DFT results

According to HSE06 hybrid DFT, BaMgAg2V2O8 (P-3) (-1.6% uniaxial strain parallel to [0001]) has a calculated direct gap E_g,dir of 4.687 eV. At the TASK level, GaNbF8 (Cmmm) shows a calculated direct gap E_g,dir of 4.528 eV. At the HSE06 hybrid DFT level, HfPd2Se6 (C2/m) ((010) in-plane biaxial strain of +2%, no out-of-plane cell relaxation) shows a calculated direct gap E_g,dir of 1.109 eV. According to HSE06 hybrid DFT, Pb3CdSnTe5 (R3m) (-0.8% biaxial strain in the (0001) plane) has a calculated direct gap E_g,dir of 0.985 eV. At the r2SCAN0 level, C9H8BrNO (P-1) (under an applied pressure of 2 GPa) shows a calculated direct gap E_g,dir of 4.906 eV. At the HSE06 hybrid DFT level, Ca4SbAsBr2 (I-4m2) shows a calculated direct gap E_g,dir of 2.126 eV. At the DFT (PBEsol) level, C24H14N2O2S2 (P2_1/c) shows a calculated direct gap E_g,dir of 0.946 eV. In experiments on C24H14N2O2S2 (P21/c), the optical gap is 1.8 eV (film, UV-Vis absorption). According to HSE06 hybrid DFT, Cs3ScF6 (Fm-3m) (in the Cs3TbF6 lattice) has a calculated direct gap E_g,dir of 7.973 eV. According to DSH, GaBN2 (P-6m2) (under an applied pressure of 2 GPa) has a calculated direct gap E_g,dir of 3.840 eV. According to PBE0, O1-NiO2 (P-3m1) (started as P-3m1) has a calculated direct gap E_g,dir of 3.274 eV. According to PBEsol+D3, C5H5BrClN (Pca21) (at 1.5 GPa) has a calculated direct gap E_g,dir of 2.558 eV. According to B3PW91, SnH4 (I-43m) has a calculated direct gap E_g,dir of 7.840 eV. At the HSE06 hybrid DFT level, MgAl2SiO6 (R3) shows a calculated direct gap E_g,dir of 8.028 eV and a m_h* (harmonic average over directions) of 2.251 m0. At the evGW0@r2SCAN level, CdTiO3 (Pnma) shows a calculated direct gap E_g,dir of 3.849 eV and a median optical transition energy of 7.111 eV. In experiments on it, the band gap is 2.8 eV (powder, diffuse reflectance). At the HSE06 hybrid DFT level, YAB (YAl3B4O12) (R32) (under an applied pressure of 4 GPa) shows a calculated direct gap E_g,dir of 7.522 eV. In the lab, YAl3B4O12 (R32) at ambient pressure shows an optical gap of 7.29 eV (vacuum-ultraviolet transmission cutoff). According to HSE06 hybrid DFT, CaAgSb (Pnma) (ε_biax = +1.5% in the (001) plane) has a calculated direct gap E_g,dir of 0.769 eV, a median optical transition energy of 3.329 eV, an E_strain of 2.830 meV per atom and an average in-plane stress (tensile positive) of 1.232 GPa. According to HSE06 hybrid DFT, Ba2Lu2O5 (P4/mmm) (under an applied pressure of 20 GPa) has a calculated direct gap E_g,dir of 3.755 eV, a Voigt–Reuss–Hill shear modulus of 52.94 GPa, a Young's modulus E in the Hill approximation of 144.3 GPa, an elastic stiffness c11 of 297.6 GPa, an elastic stiffness c12 of 224.9 GPa and an elastic stiffness c13 of 117.1 GPa. According to HSE06 hybrid DFT, Ga6AlP6As (R3m) (under an applied pressure of 3 GPa) has a calculated direct gap E_g,dir of 2.396 eV. According to DFT-LDA, C3F6 (P-1) (at 2 GPa) has a calculated direct gap E_g,dir of 4.835 eV. According to HSE06+D3, C3IN (P2_1/m) (in the C3BrN lattice) has a calculated direct gap E_g,dir of 4.190 eV and a m_h* (harmonic average over directions) of 1.769 m0. At the RS-DDH level, KNbO3 (Amm2) (under an applied pressure of 5 GPa) shows a calculated direct gap E_g,dir of 4.467 eV. At the DD-RSH-CAM level, C2H8ClNOGe (P-1) (under an applied pressure of 1.5 GPa) shows a calculated direct gap E_g,dir of 7.824 eV. At the r2SCAN meta-GGA level, SnPb3STe3 (P3m1) (remark: doubtful: this method may have relaxed the cell to another structure than the given one) shows a calculated direct gap E_g,dir of 1.176 eV. According to GW (G0W0 from PBE), SnSi3 (P-4m2) has a calculated direct gap E_g,dir of 0.913 eV.